formula, space group, case, method, cell volume per atom [Å3/atom], measured
Ni2In3, #164, at 6 GPa, PET-OMat-S (machine-learned potential), 17.2, Ni2In3 (P-3m1) at ambient pressure: volume 17.65 Å³/atom (diffraction)
Li4ZrTiSi2O10, #99, -1.2% biaxial strain in the (001) plane, PBEsol, 10.4, -